Computed values

LaCF in C2/m / DFT-r2SCAN / volume 16.6 Å³ per atom
Cs2LiAlBi2 in Ibam / r2SCAN+rVV10 / volume 36.1 Å³ per atom
Cu4Au3Zn4 in Immm / DFT-r2SCAN / volume 14.0 Å³ per atom
Sc3CuAg2 in P4/mmm / DFT-r2SCAN / volume 18.9 Å³ per atom
Na6MnTe4 in P63mc / r2SCAN+rVV10 / volume 30.0 Å³ per atom [expt.: volume = 31.36 Å³/atom (diffraction)]
ZrCoAs2 in P4/nmm / DFT-r2SCAN / volume 16.3 Å³ per atom
VNiPt6 in P4/mmm / DFT-r2SCAN / volume 14.5 Å³ per atom
Ba2AlZrS5 in Cmc21 / r2SCAN+rVV10 / volume 24.8 Å³ per atom
K5EuTaP4 in Cc / r2SCAN+rVV10 / volume 30.2 Å³ per atom
Y3Pd2PtSn3 in P-62m / DFT-r2SCAN / volume 21.7 Å³ per atom
Li4VCl6F in R3m / r2SCAN+U / volume 21.5 Å³ per atom
KHg2F8 in P-1 / DFT-r2SCAN / volume 15.1 Å³ per atom
CaMn6As4 in P-6m2 / DFT-r2SCAN / volume 17.3 Å³ per atom
Ba2Cu2In in C2/c / DFT-r2SCAN / volume 28.3 Å³ per atom
Rh8InSb2 in Immm / DFT-r2SCAN / volume 16.0 Å³ per atom
CaRh6Ge4 in P-6m2 / DFT-r2SCAN / volume 15.4 Å³ per atom